Computed values

At the SevenNet-0 (machine-learned potential) level, Pt2GeSi (space group Pmc2_1, No. 26) (-1% isotropic strain within the (001) plane) shows a volume of 16.3 Å³/atom.
According to GGA-PBEsol, cuprite Cu2O (P = 3 GPa) has a volume of 12.4 Å³/atom. In the lab, Cu2O (Pn-3m) at ambient pressure shows a volume of 12.96 Å³/atom (diffraction).